Task: estimate the DFT (r2SCAN) result for NaHSeO4 (P21/c) (+1.2% uniaxial strain along [001]).
Answer: a-axis length 5.253 Å, length of lattice vector b 7.863 Å, lattice constant c 9.393 Å, density 3.078 g/cm3, ⟨d_NN⟩ 1.556 Å and shortest bond length from O to its first coordination sphere 1.008 Å
Measurements on NaHSeO4 (P21/c) find a = 5.295, b = 7.873 Å (diffraction structure determination, on the paper's own axes).

Q: What does GW (G0W0 from PBEsol) give for TlInS2 (thallium indium sulfide) (R-3m)?
A: The calculated minimum direct band gap is 1.692 eV.
When TlInS2 (monoclinic layered, C2/c) is measured, the smallest direct gap is 2.28 eV (300 K, optical measurements).

Task: estimate the PET-OMat-S (machine-learned potential) result for Ge2 Ni1 Pt1 (Pmc2_1).
Answer: cell volume per atom 15.2 Å³/atom

Task: estimate the PW91 result for an ultrathin sheet of FeCl3 (iron trichloride) (remark: not the ground state).
Answer: magnetic moment 1.24 μ_B/atom

Task: estimate the GFN1-xTB (tight binding) result for Ga1 In3 N4 (Pm) (+2% biaxial strain parallel to (010)).
Answer: E_strain 5.793 meV per atom and average in-plane normal stress (+ tensile, − compressive) 2.778 GPa

Task: estimate the PET-OMat-S (machine-learned potential) result for C12 Zr1 (Fm-3m).
Answer: wavenumber of the lowest-lying optical phonon at the Brillouin zone centre (negative if imaginary) -944.6 1/cm

Q: What does DFT-LDA give for AgCu2Sn (Amm2)?
A: The mean density of states in a window of roughly ±0.2 eV centred on E_F is 0.257 states/eV per atom.

Q: What does PET-MAD-S 1.6 (machine-learned potential) give for Cl1 N2 P1 Ta2 (Pc)?
A: The cell volume per atom is 14.3 Å³/atom.

Task: estimate the PBE+D3(BJ) result for Sb2Te3 (Immm).
Answer: mean density of states in a window of roughly ±0.2 eV centred on E_F 0.628 states/eV per atom and total-energy difference E − E_C2/m 67.18 meV per atom

Q: What does DFT (PBEsol) give for cubic Pt3Al?
A: The K_0 is 255 GPa.

Q: What does PBE+D3(BJ) give for Bi1 La1 O1 S2 (P4/nmm) ([110] axis strained uniaxially by -0.75%)?
A: The cell volume per atom is 22.4 Å³/atom.

Task: estimate the PBE+D3(BJ) result for In3GaSe4 (P3m1) (+2% biaxial strain in the (10-10) plane, other dimensions held) (remark: doubtful: the gap is so narrow that the bands may be inverted).
Answer: hole effective mass (harmonic mean over directions) 0.115 m_e

Task: estimate the rVV10 result for Mo1 O6 W1 (Pm) ([010] axis strained uniaxially by -2.4%).
Answer: a-axis length 3.902 Å, length of lattice vector b 3.656 Å, lattice constant c 7.417 Å, density 6.054 g/cm3, ⟨d_NN⟩ 1.783 Å and shortest bond length from Mo to its first coordination sphere 1.686 Å

Task: estimate the DFT (PBE) result for C4 Lu1 Ru6 Y1 (P6/mmm).
Answer: cell volume per atom 12.6 Å³/atom

Task: estimate the DFT (PBEsol) result for As1 Mn2 Na2 Sb1 (P4mm) (ε_biax = -2.25% in the (001) plane, all other strains zero).
Answer: ⟨d_NN⟩ 2.696 Å, shortest bond length from As to its first coordination sphere 2.480 Å and d_max from As to its first coordination shell 2.480 Å

Task: estimate the DFT (r2SCAN) result for Co3 Ru3 Ta1 W1 (P4mm) (+1.5% biaxial strain parallel to (001)).
Answer: cell volume per atom 13.2 Å³/atom

Q: What does MACE-MPA-0+D3(BJ) (machine-learned potential) give for Hf1 O8 Zr3 (C222)?
A: The enthalpy of formation is -3.58 eV/atom.

Q: What does DFT (r2SCAN) give for an ultrathin sheet of MoS2 (moly disulfide)?
A: The E_vac − E_CBM is 4.39 eV.

Task: estimate the AM05 result for Al2 N1 P1 (P3m1) (-2% biaxial strain parallel to (0001)).
Answer: calculated band gap 0.00 eV

Task: estimate the PBE0@PBE result for orthorhombic potassium metaniobate ([001], [010] shear strain component = +4.5%).
Answer: calculated band gap 4.41 eV

Task: estimate the DFT (PBE) result for Co3 Fe4 Ni1 (Cmmm) ([010] axis strained uniaxially by -0.75%).
Answer: mean density of states in a window of roughly ±0.2 eV centred on E_F 1.014 states/eV per atom, DOS spin polarization near E_F -70.63 %, largest atomic spin magnetic moment 2.756 Bohr magnetons, E_strain 0.192 meV per atom and uniaxial stress σ (positive in tension) -0.614 GPa

Q: What does PET-OMAD-S (machine-learned potential) give for tetragonal diplatinum silicide (+0.5% biaxial strain parallel to (001))?
A: The cell volume per atom is 15.3 Å³/atom.
As measured, unstrained Pt2Si (I4/mmm) has a volume of 15.49 Å³/atom (diffraction).

Q: What does DFT (PBEsol) give for LaMnZn2 (P4/mmm) (spins alternating (110) planes)?
A: The cell volume per atom is 18.4 Å³/atom.

Task: estimate the DFT (r2SCAN) result for AgTaS3 (R3c).
Answer: calculated minimum direct band gap 1.190 eV

Task: estimate the DFT (PBE) result for Na3 Nb1 O8 (I-42m).
Answer: enthalpy of formation -1.35 eV/atom

Task: estimate the PET-OMat-S (machine-learned potential) result for I6 K2 Pb1 Sn1 (P4/mmm).
Answer: cell volume per atom 50.2 Å³/atom

Task: estimate the DFT-LDA result for Al1 Ga2 In1 S6 (R3).
Answer: a-axis length 6.174 Å, lattice constant c 16.65 Å, density 4.292 g/cm3, ⟨d_NN⟩ 2.390 Å, shortest bond length from In to its first coordination sphere 2.501 Å and d_max from In to its first coordination shell 2.667 Å

Q: What does optB88-vdW give for trigonal elemental selenium (-3.6% biaxial strain parallel to (0001))?
A: The wavenumber of the lowest-lying optical phonon at the Brillouin zone centre (negative if imaginary) is 125.8 1/cm.

Q: What does MACE-MPA-0 (machine-learned potential) give for LiMg6InO8 (P4/mmm) (-0.75% biaxial strain in the (110) plane)?
A: The cell volume per atom is 10.0 Å³/atom.

Task: estimate the DFT (PBE) result for L10 NiZn (P4/mmm) (+1% biaxial strain parallel to (001)).
Answer: a-axis length 2.738 Å, lattice constant c 3.240 Å, density 8.482 g/cm3, ⟨d_NN⟩ 2.524 Å, shortest bond length from Ni to its first coordination sphere 2.524 Å and d_max from Ni to its first coordination shell 2.738 Å
Measurements on unstrained NiZn (tetragonal, P4/mmm) find a = 2.751, c = 3.211 Å.

Task: estimate the WC result for Ag2 Co1 Mn1 O4 (I-4m2).
Answer: mean density of states in a window of roughly ±0.2 eV centred on E_F 0.681 states/eV per atom, DOS spin polarization near E_F -35.55 % and largest atomic spin magnetic moment 3.390 Bohr magnetons

Q: What does rev-vdW-DF2 give for BeMnAsCl (Cm) (on the lattice of BeMnPCl)?
A: The magnetic moment is 0.00 μ_B/atom.